Computed values

At the SevenNet-0 (machine-learned potential) level, O4Pd3Zn (Pm-3n) (remark: without LO-TO splitting) shows a top zone-centre optical mode of 480 cm⁻¹.
According to r2SCAN+D3(BJ), 2H-NbSe2 (P63/mmc) (+1% biaxial strain in the (0001) plane) has a V/N of 22 Å³ per atom. As measured, unstrained NbSe2 (P63/mmc) has a volume of 21.44 Å³/atom (diffraction).
At the LDA level, lanthanum arsenide (F-43m) shows a shear modulus (VRH average) of 2.01 GPa, a Young's modulus E in the Hill approximation of 5.95 GPa and a total energy with respect to the NaCl-type structure of 595.3 meV per atom.
According to PBE0@PBE, HfPtSi (F-43m) (ε_biax = +1% in the (110) plane) has a theoretical band gap Eg of 2.0 eV.
At the r²SCAN level, Zn5S3Se2 (Cm) (+1% uniaxial strain along [001]) shows a conduction-band effective mass of 0.17 m₀.
According to revPBE+D3, As3GaIn2 (I-4m2) has a C44 of 37.41 GPa, a VRH Poisson's ratio of 0.289, a HV (empirical estimate) of 4.230 GPa, a polycrystalline P-wave velocity of 4.230 km/s, a transverse elastic wave velocity in the polycrystal of 2.303 km/s and an elastic-constant Debye temperature TD of 253.5 K.
At the LDA level, Hf2O9Pb3Zr (Cmmm) (remark: doubtful: it includes the strain energy of another functional's geometry) shows an E_form of -2.7 eV/atom.
According to r²SCAN, Ca2CrPO6 (Cmc21) has a net magnetization of 0.0 μB per atom.
According to revPBE+D3(BJ), ZnPb3O4 (P4mm) (+1% uniaxial strain along [100]) has a direction-averaged hole mass mh (harmonic mean) of 2.448 m₀, an energy relative to the unstrained structure of -0.039 meV per atom and a uniaxial stress (+ tensile, − compressive) of 0.012 GPa.
According to rev-vdW-DF2, 3R-molybdenum diselenide (ε_biax = -0.75% in the (0001) plane) has a conduction-band effective mass of 0.59 m₀. As measured, MoSe2 (P63/mmc) has an electron mass of 0.8 m_e (monolayer).
According to GGA-PBE, In2Ga2NAs3 (R3m) has a V/N of 23 Å³ per atom.
At the rev-vdW-DF2 level, D019 GaTi3 (-1.5% [11-20] uniaxial strain) shows a theoretical band gap Eg of 0.0 eV.
According to PET-MAD-S 1.6 (machine-learned potential), N3NbTaTi (Pmm2) (-2% [001] uniaxial strain) has a V/N of 10 Å³ per atom.
At the GGA-PBEsol level, Co3Cu2 (C2/m) (ε_biax = -0.8% in the (100) plane) shows a d_max from Co to its first coordination shell of 2.574 angstrom and a lattice strain perpendicular to the (100) planes of 0.983 %.
At the GGA-PBEsol level, ScHfCo4 (F-43m) shows an E_form of -0.4 eV/atom.
At the PW91 level, HfIn2Si2Ta (P-3m1) (lattice fixed to that of In2HfZrSi2) shows a near-Fermi-level density of states (DOS, window half-width ≈ 0.2 eV) of 0.601 states/eV per atom.
According to GGA-PBE, beta-YDS (C2/m) (+0.5% [010] uniaxial strain) has a lowest ω_opt(Γ) (< 0 if imaginary) of 109.5 cm⁻¹.
At the MACE-MPA-0 (machine-learned potential) level, zinc-blende CuCl (F-43m) (+2% uniaxial strain along [001], other dimensions held) (remark: without LO-TO splitting) shows a top zone-centre optical mode of 136 cm⁻¹. When unstrained CuCl (F-43m) is measured, the highest zone-centre phonon is 166 cm⁻¹ (4.2 K, inelastic neutron scattering).
At the GGA-PBE level, Ba3O9Ti2Zr (Pmm2) (ε_biax = +2.4% in the (001) plane) shows a conduction-band effective mass of 0.80 m₀.
According to GGA-PBE, N2TiZr (R-3m) has a V/N of 11 Å³ per atom.
At the PBE+D3(BJ) level, NbS2Se2W (P-6m2) (lattice fixed to that of ReWS2Se2) shows an electronic DOS g(EF) of 0.913 states/eV per atom.
At the LAK level, OPtTe (P3m1) (remark: doubtful) shows a near-Fermi-level density of states (DOS, window half-width ≈ 0.2 eV) of 0.058 states/eV per atom.
According to SCAN, AsGa2N (P3m1) (lattice fixed to that of Ga2NP) has a theoretical band gap Eg of 0.0 eV.
According to PBEsol+U, Cd3S3SeZn (R3m) (remark: doubtful) has an average high-frequency dielectric constant of 6.593 and a mean long-wavelength refractive index of 2.568.
At the r²SCAN level, Ba3Mo4O16Sr (P1) (ε_biax = +1.5% in the (010) plane) shows a theoretical band gap Eg of 4.4 eV.
At the PBEsol0 level, magnesium hafnate (P4mm) shows a theoretical band gap Eg of 4.2 eV.
According to WC+SOC, copper manganese antimonide (F-43m) (lattice fixed to that of MnPtSb) has a near-Fermi-level density of states (DOS, window half-width ≈ 0.2 eV) of 0.499 states/eV per atom, a Fermi-surface average of vF of 5.203 10⁵ m/s and a highest spin magnetic moment among all atomic sites of 3.989 μB. Experiment gives unstrained MnCuSb (cubic half-Heusler, F-43m) an ordered moment of 3.9 μB (for Mn).
According to PET-OMat-S (machine-learned potential), RuIr (P-6m2) has a V/N of 14 Å³ per atom.
At the r²SCAN level, Pb2NiWO6 (Fm-3m) shows a theoretical gap between occupied and unoccupied bands at the sampled k-points (may overestimate the band gap, reported as 0 below 0.1 eV) of 2.54 eV.
According to SevenNet-0 (machine-learned potential), O6SnSr2Zr (P4mm) has a lowest ω_opt(Γ) (< 0 if imaginary) of 28.23 cm⁻¹.
At the GGA-PBE level, DyBi2O4I (P4/mmm) shows a highest spin magnetic moment among all atomic sites of 4.823 μB.
According to PBE+U, Cr2Li3O5 (Cm) has a highest spin magnetic moment among all atomic sites of 2.890 μB.